Simulation summary

Crystal & Symmetry & Case & Method & Remark & Computed band gap E$_{g}$ [eV] & measured \\
\hline
O$_{8}$Si$_{3}$Ti & Cmmm & - & GW (G0W0@PBE) & - & 4.07 & - \\
ScAlN2 & P3m1 & - & LAK & - & 3.63 & - \\
Sr2MnReO6 & Fm-3m & - & PBE & doubtful & 0.00 & - \\
aluminum orthotantalate & I4$_{1}$md & - & LAK & - & 3.39 & - \\
dreyerite (bismuth vanadium tetraoxide) & - & 9 GPa & HSE06 & - & 3.25 & - \\
iron dichloride & P4$_{2}$/mnm & - & PBE & not the ground state & 0.00 & - \\
ordered GaP$_{0.5}$As$_{0.5}$ & Pmc2$_{1}$ & uniaxially strained by +2.4% along [010] & HSE06@PBE & - & 1.36 & unstrained GaP0.5As0.5 (alloy, F-43m): band gap = 2.0 eV (300 K) \\
TiGeSi & Fdd2 & -0.8% biaxial strain in the (001) plane & PBEsol & - & 0.00 & - \\
In$_{6}$SSe$_{5}$ & - & two-dimensional (2D) nanosheet & HSE06 & - & 2.35 & - \\
NbO$_{8}$Ru$_{3}$ & Cmmm & uniaxially strained by -4.5% along [100] & PBE & - & 0.00 & - \\
indium(II) sulfide & C2/m & - & PBE+D3(BJ) & - & 0.78 & InS (orthorhombic, Pnnm): band gap = 2.07 eV (4.2 K) \\
HgZn2SeTe2 & P3m1 & at 6 GPa & PBE & - & 0.00 & - \\
Au$_{3}$CuSn$_{4}$ & P2/m & uniaxially strained by +1.5% along [001] & PBEsol+D3(BJ) & - & 0.00 & - \\
O$_{3}$Pb$_{2}$Sn & P2$_{1}$/m & uniaxially strained by -2.4% along [100] & HSE06@PBE & - & 0.95 & - \\
ordered Zr$_{0.5}$Ti$_{0.5}$N & P4/mmm & (110) plane strained biaxially by +1%, remaining dimensions unchanged & SCAN & - & 0.00 & - \\
monoclinic ordered InAl0.5Ga0.5O3 & No. 8 & (001) biaxial strain, ε = +1.5% & PBE0@PBE & - & 4.32 & - \\
Al$_{2}$LaO$_{6}$Y & I$\bar{4}$2m & 3 GPa & PBE & - & 3.63 & - \\
LaNaO$_{6}$Sn$_{2}$ & P4/mmm & 12 GPa & r2SCAN+SOC & - & 3.30 & - \\
rock-salt ZnO & Fm-3m & +1% uniaxial strain along [110] & GW (G0W0@PBE) & - & 2.23 & unstrained ZnO (phase not stated): band gap = 3.2 eV (probably optical gap) \\
zinc tin trioxide & R32 & under biaxial strain of +1.2% in the (0001) plane & HSE06@PBE & - & 2.64 & ZnSnO3 (phase not stated): band gap = 3.5 eV (1e+20 carriers per cm³) \\
Ge$_{2}$HfO$_{8}$Zr & Cm & - & HSEsol & - & 5.63 & - \\
ZnGePSb & Pmm2 & on the lattice of ZnSiPSb & PBE & - & 0.00 & - \\
AsLaO$_{3}$ & P2$_{1}$/m & - & PBE & - & 2.68 & - \\
Ga4As3Sb & R3m & -0.8% biaxial strain in the (0001) plane & LDA & - & 0.00 & GaAs0.75Sb0.25 (alloy, F-43m): band gap = 1.08 eV (film, 300 K, photoemission) \\